## CdHgTe2 (cadmium mercury telluride) [P3m1, no. 156], (11-20) face, 9.2 Å thin film
DFT-PBE results
calculated E_g (direct): 1.254 eV

## GaAlN2 (gallium aluminum nitride) [Cm, no. 8], (010) face, 7.9 Å thin film
DFT-PBEsol results
remark: doubtful: it includes the strain energy of another functional's geometry
γ_surf: 2.17 J/m2

## HfTi2Nb2N5 (hafnium titanium niobium nitride) [C2/m, no. 12]
DFT-PBE results
DOS within ~0.4 eV of E_F: 0.406 states/eV per atom

## chalcopyrite ZnGeP2 [I-42d, no. 122], tin-on-phosphorus substitution (Sn_P), 1-in-16 replacement
DFT-PBE results
remark: doubtful: it includes the strain energy of another functional's geometry
substitutional energy: 1.60 eV

## merenskyite (PdTe2), neutral boron in an interstitial position (B_i), 27-atom simulation cell
DFT-PBEsol results
DOS within ~0.4 eV of E_F: 0.483 states/eV per atom

## CuAl3 intermetallic [C2/m, no. 12], (010) face, 6.9 Å thin film
DFT-PBE results
workfunction: 4.11 eV

## CaGa2As2 [R-3m], (11-20) surface, 8.1 Å film
DFT-HSE06 results
ionization potential (IP): 3.93 eV

## GaAlO3 (gallium aluminum oxide) [R3c, no. 161]
SevenNet-0+D3(BJ) (machine-learned potential) results
volume per atom: 9.2 Å³ per atom

## alpha-PbO2-type GeO2(001), 9.6 Å thin film
SevenNet-0 (machine-learned potential) results
γ_surf: 1.00 J/m2

## InGaZnO4 (indium gallium zinc oxide) [R3m, no. 160]
DFT-PBE results
calculated width of the largest electronic gap close to E_F: 1.193 eV
calculated ε(lowest unoccupied) − ε(highest occupied): 1.193 eV
lab value: InGaZnO4 (R-3m): band gap = 3.27 eV (powder, optical gap)

## Ca2SeTe(11-20) [R-3m, no. 166], 6.5 Å thin film
DFT-PBE results
electron affinity: 2.96 eV

## C40 NbSi2
DFT (LDA) results
remark: doubtful: it includes the strain energy of another functional's geometry
formation energy from the elements: -0.64 eV atom⁻¹
lab value: formation enthalpy = -138.1 kJ/mol (hexagonal, 298 K)

## NbSe2 [P63/mmc]
PBE+D3(BJ) results
volume per atom: 20.5 Å³ per atom
lab value: NbSe2 (P-6m2): volume = 21.56 Å³/atom (diffraction)

## In4SeS3 [Pm-3m]
PET-MAD-S 1.6 (machine-learned potential) results
G_H: 23.73 GPa
VRH-averaged elastic modulus E: 62.37 GPa
ω_max(Γ) of the simulation cell: 173.4 cm-1
ν_H: 0.314
longitudinal sound velocity v_l (polycrystalline): 3.925 km/s
S-wave velocity of the polycrystalline material: 2.043 km/s

## HfSnO4 (hafnium tin oxide) [P2_1/c, no. 14], (001) face, 8.0 Å thin film
DFT-PBEsol results
ionization potential (IP): 6.60 eV

## GeSi3 [Fmm2], As substituting for Ge, 1 in 8
DFT-PBEsol results
lattice parameter along the a axis: 3.871 angstrom
b lattice parameter: 9.486 angstrom
c: 9.568 angstrom
average distance from the impurity site to the 4 nearest atoms: 2.441 angstrom
relative change in volume per atom: 0.051 %

## Ga3AlN4 (gallium aluminum nitride) [Cm, no. 8], iron-on-gallium substitution (Fe_Ga) (site 1 of 3), 1-in-12 replacement
PBE0 results
calculated width of the largest electronic gap close to E_F: 3.954 eV
calculated ε(lowest unoccupied) − ε(highest occupied): 3.954 eV
total magnetic moment per cell: 5 Bohr magnetons
largest on-site spin moment: 3.741 Bohr magnetons
lab value: Ga3AlN4 (alloy, P63mc): band gap = 3.95 eV (film, 106 nm, 300 K, spectroscopic ellipsometry)

## BaSrTi2O6 [R3m], As substituting for O (6-fold site), 1 in 18
revPBE results
remark: doubtful: it includes the strain energy of another functional's geometry
substitutional energy: 7.42 eV

## Ge2SeTe [Pmc21], sheet, 2 layers
rev-vdW-DF2 results
remark: doubtful: the cells may differ in a second way, such as a distortion that only some of them made, so their differences needn't come from the stated change
electron affinity: 3.90 eV

## NaS2 (sodium sulfide) [I-42d, no. 122]
HSE06@PBE results
calculated E_g (direct): 3.076 eV

## NiTeSe [P3m1], (11-20) surface, 3.7 Å film
DFT (LDA) results
remark: doubtful
workfunction: 4.50 eV

## ZrSnSe4 (zirconium tin selenide) [P2/m, no. 10], 2D sheet, number of layers: 2
DFT (LDA) results
DOS within ~0.2 eV of E_F: 0.237 states/eV per atom

## Al2In3P2As3 [Cm, no. 8], neutral indium on the aluminum site (In_Al) (next to 3 As and 1 P), 30-atom simulation cell
DFT-PBE results
average outward relaxation of the first-neighbor shell around the defect: 0.144 angstrom
maximum displacement of a host atom from its unrelaxed position: 0.149 angstrom

## hexagonal LiO(11-20) [P6_3/mmc, no. 194], 7.9 Å thin film
DFT-PBE results
electron affinity: 2.67 eV

## HfZrC2 (hafnium zirconium carbide) [R-3m, no. 166], neutral hafnium interstitial (Hf_i), 28-atom simulation cell
DFT-PBE results
DOS within ~0.4 eV of E_F: 0.243 states/eV per atom

## InAl2As3 (indium aluminum arsenide) [I-4m2, no. 119]
PET-MAD-S 1.6 (machine-learned potential) results
ω_max(Γ) of the simulation cell: 376.6 cm-1

## fcc Co, substitutional manganese dopant (Mn_Co), 1-in-27 replacement
DFT-PBEsol results
DOS within ~0.4 eV of E_F: 1.196 states/eV per atom
spin polarization around the Fermi energy: -51.32 %
total magnetic moment per cell: 44.9 Bohr magnetons
largest on-site spin moment: 2.760 Bohr magnetons

## NbTiGe2Si2(100) [C2, no. 5], 4.3 Å thin film
DFT-PBE results
remark: doubtful: it includes the strain energy of another functional's geometry
γ_surf: 1.38 J/m2

## Cu4OSe [P-43m], Bi substituting for Se, 1 in 4
PET-OMAD-S (machine-learned potential) results
substitutional energy: 1.31 eV

## Ge3Sn(11-20) [R3m, no. 160], slab thickness 8.5 Å, H-passivated
optB86b-vdW results
electron affinity: 4.03 eV

## MgCdHgTe3 (magnesium cadmium mercury telluride) [Imm2, no. 44], (010) face, 4.6 Å thin film
HSE06@PBE results
calculated band gap: 2.38 eV

## CuFeMn2O6 (copper iron manganese oxide) [R3, no. 146]
DFT-PBEsol results
largest on-site spin moment: 3.333 Bohr magnetons